Computed values

InN4ScY2 in Cccm
functional: r²SCAN
volume: 13.4 Å³ per atom

Al6Cu2Rh in I4/mmm, at a pressure of 3 GPa
functional: DFT-LDA
density of states within about 0.2 eV of the Fermi level: 0.332 states/eV per atom

HfSe2Te, nanosheet
functional: DFT-LDA
work function: 4.94 eV

tin monoxide, nanosheet, under an in-plane biaxial strain of -2%
functional: GGA-PBE
ionization potential: 5.48 eV

As4Mg3Y2 in P-43m
functional: GGA-PBE
lattice constant a: 6.417 Å
density: 3.460 g/cm³
mean distance to the nearest neighbour: 2.748 Å
shortest distance from Y to its first shell of neighbours: 2.724 Å
longest distance from Y to its first shell of neighbours: 2.833 Å

indium monosulfide in P63/mmc
functional: r²SCAN+D3(BJ)
remark: doubtful: it includes the strain energy of another functional's geometry
formation energy: -0.75 eV per atom
lab value: InS (Pnnm): formation enthalpy = -138.1 kJ/mol (298.15 K)

InBNP in P3m1, at 12 GPa
functional: GGA-PBE
remark: doubtful: the gap is so narrow that the bands may be crossed or inverted
computed smallest direct gap: 0.021 eV

CdSiO3 in R32
functional: GGA-PBEsol
volume: 10.2 Å³ per atom
lab value: CdSiO3 (P21/c): volume = 12.62 Å³/atom (293 K, diffraction)

GeHfO8Si2 in I-4m2
functional: SevenNet-l3i5 (machine-learned potential)
volume: 10.4 Å³ per atom

Sb2Se5Sn2 in Cm, [100] axis strained uniaxially by -3%
functional: GGA-PBE
volume: 28.9 Å³ per atom

PdCo3 in R-3m
functional: PW91
density of states within about 0.2 eV of the Fermi level: 1.110 states/eV per atom
mean Fermi velocity: 2.965 10⁵ m/s
spin polarisation near the Fermi level: -71.18 %
largest spin moment on one atom: 1.797 μB

Br2CaIRb in Pmma, [001] axis strained uniaxially by -2.4%
functional: GGA-PBE
longest distance from Rb to its first shell of neighbours: 4.288 Å
mean transverse strain: 0.765 %